At the HSE06+D3 level, orthorhombic YLaO₂I₂ (space group Pmma) shows a volume of 24 Å³/atom.
At the PBE+U level, perovskite FeSrO₃ shows a volume of 12 Å³/atom.
At the r2SCAN+U+rVV10 level, tetragonal barium manganese niobium oxide (Ba₂MnNbO₆) (space group I4/mmm) shows a volume of 13 Å³/atom.
According to r²SCAN, hexagonal intermetallic PdHg (space group P6/mmm) (no spin) has a volume of 21 Å³/atom. As measured, PdHg (P4/mmm) has a volume of 16.91 Å³/atom (diffraction).
According to HSE, zinc-blende BeSe (space group F-43m) has a volume of 17 Å³/atom.
According to HSE, tetragonal LuHO (space group P4/nmm) has a volume of 13 Å³/atom.
According to r2SCAN+U, cubic manganese palladium oxide (MnPd₃O₄) (space group Pm-3n) has a volume of 12 Å³/atom.
At the GGA-PBE level, cubic Cs₂SiF₆ (space group Fm-3m) shows a volume of 21 Å³/atom. In experiments on it, the volume is 19.52 Å³/atom (diffraction).
At the r2SCAN+rVV10 level, monoclinic cobalt rhodium silicide (CoRhSi₂) (space group P2₁) shows a volume of 12 Å³/atom.
At the r2SCAN+U level, tetragonal Mn₇O₄F₆ (space group I-4m2) shows a volume of 12 Å³/atom.
At the r2SCAN+rVV10 level, trigonal iron zirconium iodide (FeZrI) (space group P-3m1) (no spin) shows a volume of 23 Å³/atom.
According to r2SCANh, RbNiO2 (space group Pna21) has a volume of 16 Å³/atom.
At the r²SCAN level, trigonal cesium lead bismuth fluoride (CsPbBiF₆) (space group P3m1) shows a volume of 19 Å³/atom.
According to GGA-PBE, tetragonal intermetallic Zr₂MnCo₄Al (space group I4₁/amd) has a volume of 14 Å³/atom.
At the r²SCAN level, KLaTc2O6 (space group P63/mmc) shows a volume of 13 Å³/atom.
According to GGA-PBE, tetragonal strontium manganese iron arsenide (SrMnFe₃As₃) (space group P4/nmm) has a volume of 17 Å³/atom.